DFT results

DFT (PBEsol) gives B2 AlTi (keeping the TiMo lattice) an orientation-averaged ρλ product of 8.209 10⁻¹⁶ Ω m².
DFT (PBEsol) predicts that LiAuGe (P63/mmc) has an orientation-averaged ρλ product of 11.82 10⁻¹⁶ Ω m², a basal-plane ρλ of 13.85 10⁻¹⁶ Ω m², a ρ × λ parallel to the c axis of 9.146 10⁻¹⁶ Ω m², a ν_VRH of 0.364, a longitudinal acoustic velocity (polycrystalline average) of 3.419 km/s and a transverse elastic wave velocity in the polycrystal of 1.580 km/s.
DFT (PBEsol) predicts that rhombohedral ordered Hf₀.₅Zr₀.₅N (R3m) has an orientation-averaged ρλ product of 12.53 10⁻¹⁶ Ω m², a basal-plane ρλ of 12.52 10⁻¹⁶ Ω m², a ρ × λ parallel to the c axis of 12.55 10⁻¹⁶ Ω m², a ν_VRH of 0.316, a longitudinal acoustic velocity (polycrystalline average) of 6.054 km/s and a transverse elastic wave velocity in the polycrystal of 3.142 km/s.
DFT (PBEsol) gives hexagonal nickel selenide (NiSe) (P6₃/mmc) (keeping the NiS lattice) an orientation-averaged ρλ product of 8.587 10⁻¹⁶ Ω m², a basal-plane ρλ of 11.83 10⁻¹⁶ Ω m², a ρ × λ parallel to the c axis of 5.546 10⁻¹⁶ Ω m², a ν_VRH of 0.425, a longitudinal acoustic velocity (polycrystalline average) of 5.934 km/s and a transverse elastic wave velocity in the polycrystal of 2.147 km/s.
DFT (PBEsol) gives tetragonal Ti-Ag-Al compound TiAgAl₂ (P4/mmm) an orientation-averaged ρλ product of 13.93 10⁻¹⁶ Ω m², a basal-plane ρλ of 17.19 10⁻¹⁶ Ω m², a ρ × λ parallel to the c axis of 10.10 10⁻¹⁶ Ω m², a ν_VRH of 0.270, a longitudinal acoustic velocity (polycrystalline average) of 6.104 km/s and a transverse elastic wave velocity in the polycrystal of 3.428 km/s.
DFT (PBEsol) gives hexagonal niobium arsenide (NbAs) (P6₃/mmc) an orientation-averaged ρλ product of 25.61 10⁻¹⁶ Ω m², a basal-plane ρλ of 26.21 10⁻¹⁶ Ω m², a ρ × λ parallel to the c axis of 24.49 10⁻¹⁶ Ω m², a ν_VRH of 0.326, a longitudinal acoustic velocity (polycrystalline average) of 5.558 km/s and a transverse elastic wave velocity in the polycrystal of 2.827 km/s.
DFT (r2SCAN) gives trigonal Ru-Ag-Cu compound RuAgCu₂ (P3m1) an orientation-averaged ρλ product of 7.346 10⁻¹⁶ Ω m², a basal-plane ρλ of 5.978 10⁻¹⁶ Ω m², a ρ × λ parallel to the c axis of 13.55 10⁻¹⁶ Ω m², a ν_VRH of 0.361, a longitudinal acoustic velocity (polycrystalline average) of 4.880 km/s and a transverse elastic wave velocity in the polycrystal of 2.278 km/s.
DFT (PBEsol) predicts that trigonal Nb-Mo compound NbMo₂ (P3̄m1) has an orientation-averaged ρλ product of 6.785 10⁻¹⁶ Ω m², a basal-plane ρλ of 6.931 10⁻¹⁶ Ω m², a ρ × λ parallel to the c axis of 6.511 10⁻¹⁶ Ω m², a ν_VRH of 0.316, a longitudinal acoustic velocity (polycrystalline average) of 6.249 km/s and a transverse elastic wave velocity in the polycrystal of 3.243 km/s.
DFT (PBEsol) gives MgCu2 (P6/mmm) (on the lattice of LaCu2) an orientation-averaged ρλ product of 9.548 10⁻¹⁶ Ω m², a basal-plane ρλ of 8.352 10⁻¹⁶ Ω m², a ρ × λ parallel to the c axis of 13.38 10⁻¹⁶ Ω m², a ν_VRH of 0.247, a longitudinal acoustic velocity (polycrystalline average) of 2.411 km/s and a transverse elastic wave velocity in the polycrystal of 1.397 km/s.
DFT (PBEsol) gives PdNiSn2 (P-3m1) an orientation-averaged ρλ product of 9.224 10⁻¹⁶ Ω m², a basal-plane ρλ of 7.433 10⁻¹⁶ Ω m², a ρ × λ parallel to the c axis of 17.80 10⁻¹⁶ Ω m², a ν_VRH of 0.345, a longitudinal acoustic velocity (polycrystalline average) of 4.470 km/s and a transverse elastic wave velocity in the polycrystal of 2.172 km/s.
DFT (r2SCAN) predicts that tetragonal HfTiCN (P4/mmm) has an orientation-averaged ρλ product of 10.27 10⁻¹⁶ Ω m², a basal-plane ρλ of 10.45 10⁻¹⁶ Ω m², a ρ × λ parallel to the c axis of 9.943 10⁻¹⁶ Ω m², a ν_VRH of 0.200, a longitudinal acoustic velocity (polycrystalline average) of 7.511 km/s and a transverse elastic wave velocity in the polycrystal of 4.598 km/s. Experiment gives HfTiCN (alloy, Fm-3m) a Poisson's ratio of 0.21 (sound velocity).
DFT (PBEsol) gives tetragonal zirconium tantalum carbide (ZrTaC₂) (P4/mmm) an orientation-averaged ρλ product of 9.853 10⁻¹⁶ Ω m², a basal-plane ρλ of 10.16 10⁻¹⁶ Ω m², a ρ × λ parallel to the c axis of 9.295 10⁻¹⁶ Ω m², a ν_VRH of 0.206, a longitudinal acoustic velocity (polycrystalline average) of 7.385 km/s and a transverse elastic wave velocity in the polycrystal of 4.495 km/s.
DFT (r2SCAN) predicts that tetragonal Ti-Ag-Ir compound TiAgIr₂ (P4/mmm) has an orientation-averaged ρλ product of 10.18 10⁻¹⁶ Ω m², a basal-plane ρλ of 8.985 10⁻¹⁶ Ω m², a ρ × λ parallel to the c axis of 13.84 10⁻¹⁶ Ω m², a ν_VRH of 0.300, a longitudinal acoustic velocity (polycrystalline average) of 5.117 km/s and a transverse elastic wave velocity in the polycrystal of 2.735 km/s.
DFT (PBEsol) gives HfNbCN (P3m1) an orientation-averaged ρλ product of 25.18 10⁻¹⁶ Ω m², a basal-plane ρλ of 36.96 10⁻¹⁶ Ω m², a ρ × λ parallel to the c axis of 15.37 10⁻¹⁶ Ω m², a ν_VRH of 0.260, a longitudinal acoustic velocity (polycrystalline average) of 6.820 km/s and a transverse elastic wave velocity in the polycrystal of 3.882 km/s.
DFT (PBEsol) predicts that trigonal RuTaCN (P3m1) has an orientation-averaged ρλ product of 9.353 10⁻¹⁶ Ω m², a basal-plane ρλ of 7.833 10⁻¹⁶ Ω m², a ρ × λ parallel to the c axis of 15.28 10⁻¹⁶ Ω m², a ν_VRH of 0.312, a longitudinal acoustic velocity (polycrystalline average) of 5.848 km/s and a transverse elastic wave velocity in the polycrystal of 3.054 km/s.
DFT (r2SCAN) gives trigonal Ir-Cu-Al compound Ir₂CuAl (P3m1) an orientation-averaged ρλ product of 9.968 10⁻¹⁶ Ω m², a basal-plane ρλ of 8.867 10⁻¹⁶ Ω m², a ρ × λ parallel to the c axis of 13.26 10⁻¹⁶ Ω m², a ν_VRH of 0.283, a longitudinal acoustic velocity (polycrystalline average) of 5.232 km/s and a transverse elastic wave velocity in the polycrystal of 2.879 km/s.
DFT (PBEsol) predicts that tetragonal tantalum arsenide (TaAs₂) (I4/mmm) has an orientation-averaged ρλ product of 7.476 10⁻¹⁶ Ω m², a basal-plane ρλ of 7.370 10⁻¹⁶ Ω m², a ρ × λ parallel to the c axis of 7.698 10⁻¹⁶ Ω m², a ν_VRH of 0.257, a longitudinal acoustic velocity (polycrystalline average) of 5.008 km/s and a transverse elastic wave velocity in the polycrystal of 2.862 km/s.
DFT (r2SCAN) predicts that trigonal tantalum tungsten nitride (TaWN) (P3m1) has an orientation-averaged ρλ product of 6.458 10⁻¹⁶ Ω m², a basal-plane ρλ of 6.982 10⁻¹⁶ Ω m², a ρ × λ parallel to the c axis of 5.614 10⁻¹⁶ Ω m², a ν_VRH of 0.431, a longitudinal acoustic velocity (polycrystalline average) of 4.807 km/s and a transverse elastic wave velocity in the polycrystal of 1.671 km/s.
DFT (PBEsol) predicts that tetragonal Ta-Ru-Cu compound Ta₂RuCu (I4/mmm) has an orientation-averaged ρλ product of 8.080 10⁻¹⁶ Ω m², a basal-plane ρλ of 8.086 10⁻¹⁶ Ω m², a ρ × λ parallel to the c axis of 8.068 10⁻¹⁶ Ω m² and a ν_VRH of 0.382.
DFT (PBEsol) gives cubic Ru-Pt-Ag-Ti compound RuPtAgTi (F4̄3m) an orientation-averaged ρλ product of 10.13 10⁻¹⁶ Ω m².
DFT (r2SCAN) gives hexagonal Lu (P6₃/mmc) an orientation-averaged ρλ product of 10.14 10⁻¹⁶ Ω m², a basal-plane ρλ of 15.46 10⁻¹⁶ Ω m², a ρ × λ parallel to the c axis of 6.011 10⁻¹⁶ Ω m², a ν_VRH of 0.233, a longitudinal acoustic velocity (polycrystalline average) of 2.951 km/s and a transverse elastic wave velocity in the polycrystal of 1.741 km/s. Measurements on it find a Poisson's ratio of 0.261 (298 K), a longitudinal speed of sound of 2.765 km/s (293 K) and a transverse speed of sound of 1.574 km/s (293 K).
DFT (PBEsol) predicts that trigonal Ir-Cu-Al compound IrCuAl (P3m1) has an orientation-averaged ρλ product of 10.26 10⁻¹⁶ Ω m², a basal-plane ρλ of 9.568 10⁻¹⁶ Ω m², a ρ × λ parallel to the c axis of 12.01 10⁻¹⁶ Ω m², a ν_VRH of 0.314, a longitudinal acoustic velocity (polycrystalline average) of 5.125 km/s and a transverse elastic wave velocity in the polycrystal of 2.669 km/s.
DFT (PBEsol) predicts that trigonal WGeC₂ (P3m1) has an orientation-averaged ρλ product of 18.97 10⁻¹⁶ Ω m², a basal-plane ρλ of 18.13 10⁻¹⁶ Ω m², a ρ × λ parallel to the c axis of 20.92 10⁻¹⁶ Ω m², a ν_VRH of 0.300, a longitudinal acoustic velocity (polycrystalline average) of 5.954 km/s and a transverse elastic wave velocity in the polycrystal of 3.184 km/s.
DFT (r2SCAN) gives HfMoN2 (P-6m2) an orientation-averaged ρλ product of 11.97 10⁻¹⁶ Ω m², a basal-plane ρλ of 10.57 10⁻¹⁶ Ω m², a ρ × λ parallel to the c axis of 16.28 10⁻¹⁶ Ω m², a ν_VRH of 0.303, a longitudinal acoustic velocity (polycrystalline average) of 6.462 km/s and a transverse elastic wave velocity in the polycrystal of 3.434 km/s.
DFT (PBEsol) gives tetragonal Ti-Ru-Cu compound TiRu₂Cu (P4/mmm) an orientation-averaged ρλ product of 7.087 10⁻¹⁶ Ω m², a basal-plane ρλ of 6.965 10⁻¹⁶ Ω m², a ρ × λ parallel to the c axis of 7.342 10⁻¹⁶ Ω m², a ν_VRH of 0.345, a longitudinal acoustic velocity (polycrystalline average) of 5.946 km/s and a transverse elastic wave velocity in the polycrystal of 2.894 km/s.
DFT (PBEsol) predicts that rhombohedral Ti₂CAs (R3̄m) has an orientation-averaged ρλ product of 8.920 10⁻¹⁶ Ω m², a basal-plane ρλ of 7.358 10⁻¹⁶ Ω m², a ρ × λ parallel to the c axis of 15.50 10⁻¹⁶ Ω m², a ν_VRH of 0.381, a longitudinal acoustic velocity (polycrystalline average) of 6.327 km/s and a transverse elastic wave velocity in the polycrystal of 2.778 km/s.
DFT (PBEsol) predicts that tetragonal W-Ru-Rh-Al compound WRuRhAl (P4mm) has an orientation-averaged ρλ product of 7.967 10⁻¹⁶ Ω m², a basal-plane ρλ of 7.559 10⁻¹⁶ Ω m², a ρ × λ parallel to the c axis of 8.930 10⁻¹⁶ Ω m², a ν_VRH of 0.283, a longitudinal acoustic velocity (polycrystalline average) of 5.947 km/s and a transverse elastic wave velocity in the polycrystal of 3.270 km/s.
DFT (PBEsol) gives tetragonal Ir-Cu compound IrCu (P4/mmm) an orientation-averaged ρλ product of 4.395 10⁻¹⁶ Ω m², a basal-plane ρλ of 4.053 10⁻¹⁶ Ω m², a ρ × λ parallel to the c axis of 5.289 10⁻¹⁶ Ω m², a ν_VRH of 0.354, a longitudinal acoustic velocity (polycrystalline average) of 4.765 km/s and a transverse elastic wave velocity in the polycrystal of 2.265 km/s.
DFT (PBEsol) gives AlB2-type VB₂ (P6/mmm) an orientation-averaged ρλ product of 7.062 10⁻¹⁶ Ω m², a basal-plane ρλ of 7.531 10⁻¹⁶ Ω m², a ρ × λ parallel to the c axis of 6.279 10⁻¹⁶ Ω m², a ν_VRH of 0.167, a longitudinal acoustic velocity (polycrystalline average) of 11.07 km/s and a transverse elastic wave velocity in the polycrystal of 6.996 km/s.
DFT (PBEsol) gives tetragonal Ir-Rh-Pt compound Ir₂RhPt (P4mm) an orientation-averaged ρλ product of 4.823 10⁻¹⁶ Ω m², a basal-plane ρλ of 4.226 10⁻¹⁶ Ω m², a ρ × λ parallel to the c axis of 6.722 10⁻¹⁶ Ω m², a ν_VRH of 0.272, a longitudinal acoustic velocity (polycrystalline average) of 5.352 km/s and a transverse elastic wave velocity in the polycrystal of 2.994 km/s.
DFT (r2SCAN) gives trigonal tungsten molybdenum carbide (WMoC) (P3m1) an orientation-averaged ρλ product of 7.887 10⁻¹⁶ Ω m², a basal-plane ρλ of 8.946 10⁻¹⁶ Ω m², a ρ × λ parallel to the c axis of 6.378 10⁻¹⁶ Ω m², a ν_VRH of 0.277, a longitudinal acoustic velocity (polycrystalline average) of 6.375 km/s and a transverse elastic wave velocity in the polycrystal of 3.542 km/s.
DFT (PBEsol) predicts that hexagonal Ba-Al-Ga compound BaAlGa (P6̄m2) has an orientation-averaged ρλ product of 25.49 10⁻¹⁶ Ω m², a basal-plane ρλ of 21.37 10⁻¹⁶ Ω m², a ρ × λ parallel to the c axis of 41.54 10⁻¹⁶ Ω m², a ν_VRH of 0.234, a longitudinal acoustic velocity (polycrystalline average) of 4.060 km/s and a transverse elastic wave velocity in the polycrystal of 2.392 km/s.